Calculated properties

- Hf6N19Zr8 in C2/m: r²SCAN V/N 13.4 Å3/atom
- BrInSe2Sn2 in P21/m: r2SCAN+rVV10 V/N 28.1 Å3/atom
- Al3S6Y in R3: r2SCANh V/N 19.1 Å3/atom
- Al2F7S2Sc2 in I4/mmm: r²SCAN V/N 14.1 Å3/atom
- TaWPt2 in I-4m2: r²SCAN V/N 16.0 Å3/atom
- Al2Ge2Th in P-3m1: r²SCAN V/N 21.8 Å3/atom
- KMo6S12 in P-1: r²SCAN V/N 23.6 Å3/atom
- Os4GeSi5 in P21212: r²SCAN V/N 14.2 Å3/atom
- AsCrO6Sn in P42nm: r2SCAN+U V/N 10.3 Å3/atom
- ordered In0.9375Ga0.0625N in P-42m: r2SCAN+rVV10 V/N 15.2 Å3/atom
- orthorhombic LiMgN: optB86b-vdW V/N 10.4 Å3/atom
- In2KNaS4 in R-3m: r²SCAN V/N 22.4 Å3/atom
- Ca4Y2Ni16Si7 in I4/mmm: r²SCAN V/N 13.8 Å3/atom
- MgNb2O6 in P-3: r²SCAN V/N 11.7 Å3/atom; vs experimental value: MgNb2O6 (Pbcn): volume 11.31 Å³/atom (diffraction)
- ordered Ta0.8Nb0.2C in P63/mmc: r²SCAN V/N 11.1 Å3/atom
- GaGe7NbTi3 in C2: r²SCAN V/N 15.9 Å3/atom